Simulation summary

formula  space group  functional  bulk modulus [GPa]  expt.
Sb2Te2Se  Immm  PBEsol  39  Sb2Te2Se (R-3m): bulk modulus = 44 GPa (powder, high-pressure X-ray diffraction)
Cu2HgSiSe3S  Cm  PBEsol  72  -
NbIrSi  F-43m  PBEsol  221  -
NaBe4As3  R-3m  PBEsol  61  -
YCuSnSe3  Ama2  r2SCAN  38  -
SrPdRuGe2  I-4m2  HSE06  89  -
Ru2Ni  I4/mmm  SOGGA  297  -
TiGe3O8  C222  PBEsol  184  -